First-principles data

With GGA-PBEsol, we obtain for wurtzite mercury(II) sulfide in No. 186 a bulk modulus of 60 GPa. Experimentally, HgS (P3221) has a bulk modulus of 19.4 GPa (powder, high-pressure X-ray diffraction to 20 GPa).
With PBE0, we obtain for Al4GeSb2Se in No. 121 (on the lattice of Ga4GeSb2Se) a computed smallest direct gap of 1.971 eV.
Calculations on C16H4F6P2Te2 in P-1 with rVV10 yield a hole mass (harmonic mean over directions) of 1.383 m_e.
Calculations on Ca2YFe3O8 in P4/mmm with PET-OMat-S (machine-learned potential) yield a shear modulus (Hill average) of 44.28 GPa, a Young's modulus (Hill average) of 119.4 GPa, an elastic constant C11 of 228.8 GPa, an elastic constant C12 of 122.3 GPa, an elastic constant C13 of 74.09 GPa and an elastic constant C33 of 193.0 GPa.
Calculations on HfPd2CoSi4 in Pm with r²SCAN yield a volume of 14.6 Å³/atom.
With GGA-PBEsol, we obtain for KLiSn4I10 (potassium lithium tin iodide) in No. 97 an energy of formation of -0.87 eV/atom.
With LDA, we obtain for AgNCO in No. 6 a volume of 12.5 Å³/atom.
Calculations on SrO2 (strontium dioxide) in No. 62 with r²SCAN yield a computed band gap of 2.95 eV.
Calculations on CuAgSbO3 in No. 7 (at 10 GPa) with GGA-PBEsol yield a mean electron mass of 1.66 m_e.
With GGA-PBEsol, we obtain for MgSnSe2 (magnesium tin selenide) in No. 123 a density of states within about 0.2 eV of the Fermi level of 0.098 states/eV per atom.
With HSE06, we obtain for Ba2GaO4 (barium gallium oxide) in No. 139 a volume of 15.2 Å³/atom.
Calculations on MnPt4Ni4 in I4/mmm with AM05 yield a density of states within about 0.2 eV of the Fermi level of 1.243 states/eV per atom, a spin polarisation near the Fermi level of -27.79 % and a largest spin moment on one atom of 3.178 μB.
Calculations on Sn5S2Se2Te in R3m (+1.6% biaxial strain in the (10-10) plane) with r²SCAN yield a volume of 28.2 Å³/atom.
Calculations on CaSnO3 (calcium metastannate) in No. 127 with r²SCAN+D3(BJ) yield an onset of strong absorption (10 per μm) of 4.427 eV, a reflectance at 589 nm of 11.00 %, a refractive index at 589 nm of 1.992, an extinction coefficient at 589 nm of 0.000, a refractive index at 193 nm of 2.430 and an extinction coefficient at 193 nm of 0.439.
Calculations on VSSe in Cm (spins alternating (010) planes) with r²SCAN+D3(BJ) yield a volume of 18.5 Å³/atom.
With HSE06@PBE, we obtain for Cd6S5Te in C2 a computed smallest direct gap of 1.645 eV.
Calculations on Rb2GeClBr5 in I4mm with PBEsol+D3 (remark: doubtful) yield a hole mass (harmonic mean over directions) of 1.225 m_e.
With HSE06, we obtain for cubic scandium dodecaboride (at 1.5 GPa) a density of states within about 0.4 eV of the Fermi level of 0.066 states/eV per atom.
Calculations on MgWMn2B4 (magnesium tungsten manganese boride) in No. 47 with WC yield a computed band gap of 0.00 eV.
Calculations on ZrPdAgTl in F-43m with RPA@r²SCAN yield an energy of formation of -0.29 eV/atom.
Calculations on intermetallic MoZn5 in No. 189 with GGA-PBEsol yield a volume of 14.0 Å³/atom.
With SCAN, we obtain for intermetallic Ta4RuAu in No. 123 a density of states within about 0.2 eV of the Fermi level of 0.972 states/eV per atom.
With r²SCAN, we obtain for SrMgZn2Ga2 in P-3m1 a density of states within about 0.2 eV of the Fermi level of 0.342 states/eV per atom.
With TASK, we obtain for ordered Cd0.5Zn0.5Te in No. 115 a mean electron mass of 0.14 m_e.